Computed values

* Au2AgSb (Amm2): optB86b-vdW (remark: doubtful) density of states within about 0.2 eV of the Fermi energy 0.320 states/eV per atom
* D022 Pd3Nb, -1.6% isotropic strain within the (100) plane: r2SCAN density of states within about 0.2 eV of the Fermi energy 0.448 states/eV per atom, mean magnitude of the group velocity on the Fermi surface 4.767 10⁵ m/s, energy difference ΔE with respect to the unstrained lattice 6.399 meV/atom, average in-plane stress (tensile positive) -4.294 GPa
* tetragonal CuMnAs (P4/nmm), -3% biaxial strain in the (001) plane: PBE density of states within about 0.2 eV of the Fermi energy 0.328 states/eV per atom, maximum local spin moment 3.194 μB, energy difference ΔE with respect to the unstrained lattice 11.75 meV/atom, average in-plane stress (tensile positive) -4.458 GPa; vs measured: CuMnAs (tetragonal Cu2Sb type, P4/nmm): ordered moment = 3.6 μB (film, for Mn, 300 K, neutron diffraction)
* GaInNAs (P3m1), uniaxial strain ε = +1.2% along [11-20]: PBEsol density of states within about 0.2 eV of the Fermi energy 0.123 states/eV per atom, energy difference ΔE with respect to the unstrained lattice 0.601 meV/atom, uniaxial stress σ (positive in tension) 0.946 GPa
* breithauptite (NiSb), uniaxial strain ε = +2% along [0001]: LDA density of states within about 0.2 eV of the Fermi energy 0.454 states/eV per atom, mean magnitude of the group velocity on the Fermi surface 6.587 10⁵ m/s, energy difference ΔE with respect to the unstrained lattice 2.545 meV/atom, uniaxial stress σ (positive in tension) 3.036 GPa
* Al2Ni (I4/mmm): PBE+SOC density of states within about 0.2 eV of the Fermi energy 0.271 states/eV per atom, mean magnitude of the group velocity on the Fermi surface 7.788 10⁵ m/s
* GaN (P-6m2): PBEsol+D3(BJ) density of states within about 0.2 eV of the Fermi energy 0.274 states/eV per atom, mean magnitude of the group velocity on the Fermi surface 5.026 10⁵ m/s
* RuTiSrBaO6 (P4mm), -0.75% isotropic strain within the (110) plane: vdW-DF2 density of states within about 0.2 eV of the Fermi energy 0.390 states/eV per atom
* NdRu3Si2 (P6/mmm): PBE density of states within about 0.2 eV of the Fermi energy 1.008 states/eV per atom
* InLi (P4/mmm): revPBE density of states within about 0.2 eV of the Fermi energy 0.325 states/eV per atom, mean magnitude of the group velocity on the Fermi surface 11.58 10⁵ m/s
* TlWRb2F6 (Fm-3m): PBE density of states within about 0.2 eV of the Fermi energy 1.603 states/eV per atom
* SnPb2Ge (P-4m2), uniaxial strain ε = -1% along [110]: PBEsol density of states within about 0.2 eV of the Fermi energy 0.202 states/eV per atom, mean magnitude of the group velocity on the Fermi surface 6.908 10⁵ m/s, energy difference ΔE with respect to the unstrained lattice 0.258 meV/atom, uniaxial stress σ (positive in tension) -0.238 GPa
* NiFeB (Ima2): PBEsol density of states within about 0.2 eV of the Fermi energy 0.792 states/eV per atom, spin polarisation near the Fermi level -33.92 %, maximum local spin moment 1.814 μB
* Mn2PtFe (F-43m): PBE density of states within about 0.2 eV of the Fermi energy 1.121 states/eV per atom, mean magnitude of the group velocity on the Fermi surface 1.962 10⁵ m/s, spin polarisation near the Fermi level 32.38 %, maximum local spin moment 2.929 μB
* L12 Fe3Ge: LDA density of states within about 0.2 eV of the Fermi energy 0.736 states/eV per atom, mean magnitude of the group velocity on the Fermi surface 2.618 10⁵ m/s, spin polarisation near the Fermi level -65.85 %, maximum local spin moment 2.186 μB; vs measured: ordered moment = 2.2 μB (for Fe, by magnetisation measurements)
* MoWN2 (Pmm2): r2SCAN+rVV10 density of states within about 0.2 eV of the Fermi energy 0.505 states/eV per atom, mean magnitude of the group velocity on the Fermi surface 5.680 10⁵ m/s
* CoSi (P63/mmc): PBEsol density of states within about 0.2 eV of the Fermi energy 0.848 states/eV per atom, energy relative to the P213 phase 782.8 meV/atom
* NiAs-type TiSb: SCAN density of states within about 0.2 eV of the Fermi energy 0.822 states/eV per atom, mean magnitude of the group velocity on the Fermi surface 2.739 10⁵ m/s
* PtGe2 (P6/mmm): r2SCAN density of states within about 0.2 eV of the Fermi energy 0.662 states/eV per atom, mean magnitude of the group velocity on the Fermi surface 6.360 10⁵ m/s, energy relative to the Pnnm phase 733.5 meV/atom
* β-AlNi, +2% [110] uniaxial strain, lateral dimensions fixed: WC density of states within about 0.2 eV of the Fermi energy 0.431 states/eV per atom, mean magnitude of the group velocity on the Fermi surface 6.880 10⁵ m/s
* rhombohedral Sb (R-3m), -1.2% biaxial strain in the (0001) plane: LDA (remark: doubtful: the k-mesh, or the interpolation on it, may be too coarse) density of states within about 0.2 eV of the Fermi energy 0.117 states/eV per atom
* AlPbLi2 (P4/mmm): PBE+D3 (remark: doubtful: the k-mesh, or the interpolation on it, may be too coarse) density of states within about 0.2 eV of the Fermi energy 0.279 states/eV per atom, mean magnitude of the group velocity on the Fermi surface 9.120 10⁵ m/s
* CoFeMn2 (Pmm2), +2% [001] uniaxial strain, lateral dimensions fixed: PBE (remark: doubtful) density of states within about 0.2 eV of the Fermi energy 1.190 states/eV per atom, mean magnitude of the group velocity on the Fermi surface 2.647 10⁵ m/s, energy difference ΔE with respect to the unstrained lattice 6.399 meV/atom, uniaxial stress σ (positive in tension) 9.441 GPa
* MoGeSi (I4mm): PBEsol density of states within about 0.2 eV of the Fermi energy 0.127 states/eV per atom